Simulation summary

When an atomically thin sheet of TiSnS2Se2 is calculated with PET-OMat-S (machine-learned potential), the formation energy is -0.7 eV/atom.
We ran r2SCAN on a sheet of NiPtO4 (+1% biaxial strain in its plane) and found that its electron affinity is 6.9 eV.
We ran LDA on monoclinic Y2ScInN4 (space group P2/m, No. 10) (-0.8% biaxial strain parallel to (001)) and found that its mean electron effective mass is 0.24 m_e.
When monoclinic Ta4WTi2C7 (space group Cm, No. 8) (-2.4% biaxial strain parallel to (001)) is calculated with PBE (remark: doubtful: the average over energy may be far from the value at the Fermi level itself, and can even change the other way), the density of states within about 0.4 eV of the Fermi level is 0.321 states/eV per atom.
When B2 RuAl (space group Pm-3m) (-2% biaxial strain in the (001) plane) is calculated with MACE-MPA-0 (machine-learned potential) (remark: without LO-TO splitting), the highest zone-center phonon frequency is 313 cm-1.
When tetragonal ScSnSe2I (space group I-4m2, No. 119) is calculated with PBE, the lattice constant a is 4.491 Å, the lattice constant c is 16.95 Å, the density is 4.358 g/cm³, the mean distance to the nearest neighbour is 2.781 Å, the shortest distance from Sc to its first shell of neighbours is 2.605 Å and the longest distance from Sc to its first shell of neighbours is 2.605 Å.
In experiments on unstrained La2Zr2O7 (Fd-3m), a = 10.808 Å (diffraction) and the density is 5940 kg/m³. We ran PBEsol on cubic La2Zr2O7 (space group Fd-3m, No. 227) (uniaxial strain ∥ [111]: -1%) and found that its lattice constant a is 10.72 Å, its density is 6.167 g/cm³, its mean distance to the nearest neighbour is 2.153 Å, its shortest distance from La to its first shell of neighbours is 2.312 Å, its longest distance from La to its first shell of neighbours is 2.618 Å and its mean transverse strain is 0.273 %.
As measured, Mn (A12, I-43m) has a transverse speed of sound of 3280 m/s. As measured, Mn (I-43m) has a Debye temperature of 410 K (low-temperature value). As measured, Mn (α, I-43m) has a longitudinal speed of sound of 5560 m/s (293 K). As measured, Mn (α, complex cubic, I-43m) has a Poisson's ratio of 0.24. We ran LDA on cubic Mn (space group Fm-3m, No. 225) (remark: doubtful) and found that its elastic constant C44 is 187.6 GPa, its Poisson's ratio (Hill average) is 0.316, its longitudinal speed of sound in a polycrystal is 7.580 km/s, its transverse speed of sound in a polycrystal is 3.934 km/s and its elastic Debye temperature is 606.7 K.
We ran PET-OMat-S (machine-learned potential) on rhombohedral Li2GeCrS6 (space group R3, No. 146) (remark: without LO-TO splitting) and found that its highest zone-center phonon frequency is 356 cm-1.
When cubic MgCdGa4O8 (space group F-43m, No. 216) is calculated with PBEsol, the Poisson's ratio (Hill average) is 0.335, the longitudinal speed of sound in a polycrystal is 6.660 km/s, the transverse speed of sound in a polycrystal is 3.319 km/s and the elastic Debye temperature is 498.4 K.
When beta-LiAl (space group Fd-3m, No. 227) is calculated with SevenNet-l3i5 (machine-learned potential), the volume is 16 Å³/atom.
When rhombohedral InGaAl2O6 (space group R3, No. 146) (+2.4% biaxial strain parallel to (0001)) is calculated with PBE, the strain normal to the (0001) plane is -1.484 %.